I1 O6 Pb1 Sc1 [P312, trigonal] by MACE-MPA-0 (machine-learned potential) => shear modulus (Hill average) 37.84 GPa, Young's modulus (Hill average) 98.54 GPa, elastic constant C11 164.5 GPa, elastic constant C12 87.67 GPa, elastic constant C13 42.93 GPa, elastic constant C33 106.5 GPa
Ti2SSeTe2 [P3m1], on the lattice of Hf2SSeTe2 by r2SCAN+D3(BJ) => lowest optical phonon at the zone centre (negative if imaginary) 10.87 cm⁻¹
Y4Si3Ge [Cm] by HSE06 (remark: without LO-TO splitting) => highest zone-center phonon 334 cm-1
Ba-Cu-Ni-Ga compound BaCuNiGa [R3m, rhombohedral] by MACE-MPA-0 (machine-learned potential) => volume 22.9 Å³/atom
Pt-Mn compound PtMn [P4/mmm, tetragonal], (110)-plane biaxial strain: +0.75% by optB88-vdW => density of states within about 0.4 eV of the Fermi level 0.583 states/eV per atom, largest spin moment on one atom 3.555 μB, energy relative to the unstrained cell 1.314 meV/atom, mean in-plane stress, positive in tension 1.930 GPa [measured: unstrained PtMn (P4/mmm): ordered moment = 4.3 μB (powder, for Mn, 295 K, neutron diffraction)]
Ga3 P2 Sb1 [I4̄m2, tetragonal] by DD-PBE0 => calculated smallest direct gap 0.849 eV [measured: Ga3 P2 Sb1 (alloy, F-43m): band gap = 1.7 eV (film, spectroscopic ellipsometry)]
Ti4IrZn [P4/mmm] by r2SCAN+SOC => formation energy -0.48 eV/atom
F5 Fr1 Ge2 [I4/mmm, tetragonal] by r2SCAN+SOC => formation energy -2.20 eV/atom
Ti3Cu [I4/mmm] by PBEsol => volume 15.0 Å³/atom [measured: Ti3Cu (P4/mmm): volume = 15.53 Å³/atom (diffraction)]
3R-WSe₂, (0001)-plane biaxial strain: -0.5% by vdW-DF2 => energy relative to the unstrained cell 0.667 meV/atom, mean in-plane stress, positive in tension -0.886 GPa
V-Rh compound VRh₇ [Fm3̄m, cubic] by PBEsol => Poisson's ratio (Hill average) 0.246, longitudinal speed of sound in a polycrystal 6.646 km/s, transverse speed of sound in a polycrystal 3.855 km/s, elastic Debye temperature 536.6 K
Pt-Au-Cu compound Pt₃Au₂Cu [P3̄m1, trigonal] by HSE06 => lowest optical phonon at the zone centre (negative if imaginary) 30.46 cm⁻¹
rubidium potassium sodium phosphide (RbKNaP) [P6₃mc, hexagonal] by PET-OMAD-S (machine-learned potential) => lowest optical phonon at the zone centre (negative if imaginary) 52.71 cm⁻¹
ordered PdIn₀.₅Ga₀.₅ [P4/mmm, tetragonal] by WC+SOC => density of states within about 0.2 eV of the Fermi level 0.391 states/eV per atom, mean Fermi velocity 7.361 10⁵ m/s
Br2 I4 Na1 Rb2 Rh1 [C2/m, monoclinic] by PBEsol => highest zone-centre vibration of the computed cell 244.5 cm⁻¹, energy of mixing from Rb2NaRhBr6 and Rb2NaRhI6 in the P-3m1 structure 2.203 meV/atom
Ti-Ir-Rh-Pt compound TiIrRhPt [Pmmm, orthorhombic], [100] axis strained uniaxially by +3% by PBEsol (remark: without LO-TO splitting) => highest zone-center phonon 221 cm-1
calcium platinum lead oxide (CaPtPb₂O₆) [Cmmm, orthorhombic], [100] axis strained uniaxially by +3% by LAK (remark: doubtful: the average over energy may be far from the value at the Fermi level itself, and can even change the other way) => density of states within about 0.2 eV of the Fermi level 0.156 states/eV per atom
ordered BaSe₀.₈Te₀.₂ [I4/m, tetragonal], using the Sr₅Se₄Te cell parameters by HSE06 => calculated smallest direct gap 2.255 eV
copper hafnium phosphide (Cu₂HfP₂) [P3̄m1, trigonal], at p = 8 GPa by PET-MAD-S 1.6 (machine-learned potential) (remark: without LO-TO splitting) => highest zone-center phonon 395 cm-1
Ti-Nb-Al compound TiNbAl₄ [F4̄3m, cubic] by r2SCAN => density 4.364 g/cm³, mean distance to the nearest neighbour 2.701 Å, lattice constant a 7.234 Å, mean distance from the Ti site to its 16 nearest neighbours 3.032 Å
La-Ni-Zn compound La₂NiZn [R3m, rhombohedral] by MACE-MPA-0 (machine-learned potential) (remark: doubtful: it relaxed to a cell whose proportions differ from the given one's by over 8%) => lowest optical phonon at the zone centre (negative if imaginary) 77.70 cm⁻¹
AgZn2GaSe4 [I-42m] by WC => calculated smallest direct gap 0.573 eV
Ba6 S5 Te1 [C2/m, monoclinic], strained +4.5% in shear between [001] and [010] by RS-DDH+SOC => calculated band gap 3.14 eV
As2 K1 Mg3 P1 Zn1 [Pmm2, orthorhombic] by r2SCAN (remark: without LO-TO splitting) => highest zone-center phonon 334 cm-1